Calculated properties

| compound | symmetry | case | functional | remark | result | experiment |
|---|---|---|---|---|---|---|
| ordered Ga<sub>0.5</sub>Al<sub>0.5</sub>P | Pmn2<sub>1</sub>, orthorhombic | - | PBEsol | - | direction-averaged hole mass m<sub>h</sub> (harmonic mean) 0.273 m₀ | - |
| BiInNb<sub>2</sub>S<sub>4</sub>Se<sub>4</sub> | - | 2D sheet | r2SCAN | - | computed band gap 0.58 eV | - |
| Li<sub>2</sub>O<sub>6</sub>TiW | Pmm2, orthorhombic | - | PBE | - | formation energy per atom -2.39 eV atom⁻¹ | - |
| fcc tantalum | - | - | EAM (force field) | - | energy relative to the body-centred cubic (bcc) structure 228.4 meV/atom | - |
| molybdenum sulfide selenide | P-3m1, trigonal | uniaxially strained by -0.5% along [11-20] | PET-MAD-S 1.6+D3(BJ) (machine-learned potential) | - | atomic volume 19.0 Å^3/atom | - |
| WMo2Si6 | C222 | +0.5% biaxial strain in the (010) plane | PET-OMat-S (machine-learned potential) | - | atomic volume 13.7 Å^3/atom | - |
| Al<sub>2</sub>As<sub>4</sub>BGa | P3m1, trigonal | - | vdW-DF2 | doubtful: the gap is so narrow that the bands may be inverted | electron effective mass m* 0.09 m₀ | - |
| SrSc2ZrO6 | R32 | - | PBEsol | - | atomic volume 12.5 Å^3/atom | - |
| CaGeIn | P-62m, hexagonal | - | LAK | doubtful: it includes the strain energy of another functional's geometry | formation energy per atom -0.40 eV atom⁻¹ | - |
| SmB5P | P4mm, no. 99 | +3.6% [001] uniaxial strain | PBE | - | density of states N(E) averaged over approximately E<sub>F</sub> ± 0.2 eV 1.137 states/eV per atom; spin polarization near E<sub>F</sub> 71.22 %; largest atomic spin magnetic moment 5.481 μ_B; energy relative to the unstrained structure 3.722 meV/atom; longitudinal stress in uniaxial tension (+) or compression (−) 2.549 GPa | - |
| ordered Sn<sub>0.5</sub>Ge<sub>0.5</sub>Se | - | 2D sheet, uniaxial strain of +1.6% in the sheet plane, transverse to the shortest primitive vector | CHGNet 0.3.0 (machine-learned potential) | - | energy relative to the unstrained structure 0.267 meV/atom; uniaxial stress as force per unit width (positive for tension) 0.109 N/m | - |
| fluorite MgF2 | Fm-3m | -1% uniaxial strain along [110] | rSCAN | - | atomic volume 9.7 Å^3/atom | unstrained MgF2 (P42/mnm): volume 10.87 Å³/atom (diffraction) |
| CGeSi<sub>2</sub> | Cm, monoclinic | -2.4% (010) biaxial strain | GFN1-xTB (tight binding) | - | density of states N(E) averaged over approximately E<sub>F</sub> ± 0.4 eV 0.123 states/eV per atom | - |
| Co<sub>2</sub>NiPtSi<sub>8</sub> | P4/mmm, tetragonal | at p = 4 GPa | PBE | - | density of states N(E) averaged over approximately E<sub>F</sub> ± 0.4 eV 0.222 states/eV per atom | - |
| Hg4SeTe3 | P-43m | -2.4% uniaxial strain along [111] | PBE | - | unit-cell parameter a 6.541 Å; density ρ 7.507 g/cc; ⟨d<sub>NN</sub>⟩ 2.784 Å; shortest Se nearest-neighbour distance 2.740 Å; ⟨ε<sub>⊥</sub>⟩ 0.692 % | - |
| hexagonal barium iodide | - | - | r2SCAN | - | bulk elastic modulus 24 GPa | - |